## TaNbCN (Pm)
DFT-r2SCAN results
volume: 14 Å^3/atom

## MgPb<sub>4</sub>SSe<sub>4</sub> (I4mm), (110) in-plane biaxial strain of +0.8%
DFT-PBE results
volume: 28 Å^3/atom

## ordered In<sub>0.75</sub>Al<sub>0.25</sub>P (Amm2), uniaxial [010] strain of -1%
PET-MAD-S 1.6 (machine-learned potential) results
volume: 24 Å^3/atom

## BN (P-6m2)
vdW-DF-cx results
volume: 9 Å^3/atom
measured: BN (F-43m): volume = 5.91 Å³/atom (diffraction)

## cubic perovskite LaAlO<sub>3</sub>, (001) in-plane biaxial strain of -0.8%
DFT (LDA) results
volume: 10 Å^3/atom
measured: unstrained LaAlO3 (Pm-3m): volume = 11.11 Å³/atom (diffraction)

## Eu<sub>3</sub>Pd<sub>7</sub>BC (P6<sub>3</sub>/mmc)
PBE+U results
volume: 18 Å^3/atom

## CoCuSn<sub>2</sub> (P-3m1), (11-20) in-plane biaxial strain of -1.6%
DFT-PBE results
volume: 18 Å^3/atom

## layered CoLiO2
LDA+U results
volume: 8 Å^3/atom
measured: volume = 8.06 Å³/atom (diffraction)

## PbZnGeSe4 (I-4)
DFT-r2SCAN results
volume: 30 Å^3/atom

## ordered NiGe<sub>0.125</sub>Si<sub>0.875</sub> (R3)
SevenNet-l3i5 (machine-learned potential) results
volume: 12 Å^3/atom

## ordered Ba<sub>0.5</sub>Ca<sub>0.5</sub>SnO<sub>3</sub> (Pmm2)
SevenNet-l3i5 (machine-learned potential) results
volume: 14 Å^3/atom

## NbP (I4<sub>1</sub>md), (100) in-plane biaxial strain of +1.5%
DFT-PBE results
volume: 16 Å^3/atom